Computed values

According to r²SCAN+rVV10, from the elastic constants, PdCs2As2 (Cmcm, orthorhombic) has a longitudinal sound speed of a polycrystal of 2.64 km/s, a shear sound speed of a polycrystal of 1.42 km/s and a Debye temperature from the elastic constants of 145 K. At the r²SCAN+rVV10, from the elastic constants level, CaAl2Si2-type BaCd2As2 (P-3m1) shows a longitudinal sound speed of a polycrystal of 3.87 km/s, a shear sound speed of a polycrystal of 2.21 km/s and a Debye temperature from the elastic constants of 242 K. According to r²SCAN, from the elastic constants, TaBaO2F3 (P4/nmm, tetragonal) has a longitudinal sound speed of a polycrystal of 4.52 km/s, a shear sound speed of a polycrystal of 2.82 km/s and a Debye temperature from the elastic constants of 356 K. At the PBE, from the elastic constants level, Zn2ThLiSi2 (P-3m1, trigonal) shows a longitudinal sound speed of a polycrystal of 4.66 km/s, a shear sound speed of a polycrystal of 2.65 km/s and a Debye temperature from the elastic constants of 328 K. At the PBE, from the elastic constants level, YCo4P3 (P4/mmm) shows a longitudinal sound speed of a polycrystal of 6.72 km/s, a shear sound speed of a polycrystal of 3.87 km/s and a Debye temperature from the elastic constants of 544 K. According to r²SCAN, from the elastic constants, Ni2RbS2 (I4/mmm, tetragonal) has a longitudinal sound speed of a polycrystal of 4.43 km/s, a shear sound speed of a polycrystal of 2.61 km/s and a Debye temperature from the elastic constants of 321 K. According to r²SCAN, from the elastic constants, NaClF2 (P3121, trigonal) has a longitudinal sound speed of a polycrystal of 3.55 km/s, a shear sound speed of a polycrystal of 1.52 km/s and a Debye temperature from the elastic constants of 187 K. According to r²SCAN, from the elastic constants, Ti3SbH3 (Pm-3n) has a longitudinal sound speed of a polycrystal of 6.47 km/s, a shear sound speed of a polycrystal of 3.80 km/s and a Debye temperature from the elastic constants of 562 K. According to r²SCAN, from the elastic constants, Cs2MgSn (Cmcm) has a longitudinal sound speed of a polycrystal of 2.28 km/s, a shear sound speed of a polycrystal of 1.21 km/s and a Debye temperature from the elastic constants of 107 K. According to PBE, from the elastic constants, Au2LiNaP2 (P-3m1, trigonal) has a longitudinal sound speed of a polycrystal of 3.21 km/s, a shear sound speed of a polycrystal of 1.50 km/s and a Debye temperature from the elastic constants of 170 K. At the r²SCAN, from the elastic constants level, xenotime yttrium phosphate (I41/amd, tetragonal) shows a longitudinal sound speed of a polycrystal of 7.46 km/s, a shear sound speed of a polycrystal of 3.92 km/s and a Debye temperature from the elastic constants of 555 K. According to r²SCAN, from the elastic constants, OsNaO3 (R-3c, rhombohedral) has a longitudinal sound speed of a polycrystal of 6.14 km/s, a shear sound speed of a polycrystal of 3.31 km/s and a Debye temperature from the elastic constants of 491 K. Experimentally, OsNaO3 (Pnma) has a Debye temperature of 462.4 K (powder, calorimetric, relaxation calorimetry). At the r²SCAN, from the elastic constants level, PdIn (Pm-3m) shows a longitudinal sound speed of a polycrystal of 4.14 km/s, a shear sound speed of a polycrystal of 1.82 km/s and a Debye temperature from the elastic constants of 232 K. At the r²SCAN, from the elastic constants level, ScZrN2 (P4/mmm) shows a longitudinal sound speed of a polycrystal of 9.09 km/s, a shear sound speed of a polycrystal of 5.55 km/s and a Debye temperature from the elastic constants of 803 K. According to PBEsol, from the elastic constants, AlIn2NaF6 (Fm-3m, cubic) has a longitudinal sound speed of a polycrystal of 3.83 km/s, a shear sound speed of a polycrystal of 1.69 km/s and a Debye temperature from the elastic constants of 232 K. According to r²SCAN+rVV10, from the elastic constants, HeK2SiF6 (Fm-3m, cubic) has a longitudinal sound speed of a polycrystal of 4.10 km/s, a shear sound speed of a polycrystal of 2.18 km/s and a Debye temperature from the elastic constants of 301 K. At the r²SCAN, from the elastic constants level, LiNaSb2O4 (P-1, triclinic) shows a longitudinal sound speed of a polycrystal of 3.07 km/s, a shear sound speed of a polycrystal of 1.92 km/s and a Debye temperature from the elastic constants of 245 K. According to r²SCAN+rVV10, from the elastic constants, RbAl2NbO6 (P-31m) has a longitudinal sound speed of a polycrystal of 5.44 km/s, a shear sound speed of a polycrystal of 2.83 km/s and a Debye temperature from the elastic constants of 224 K.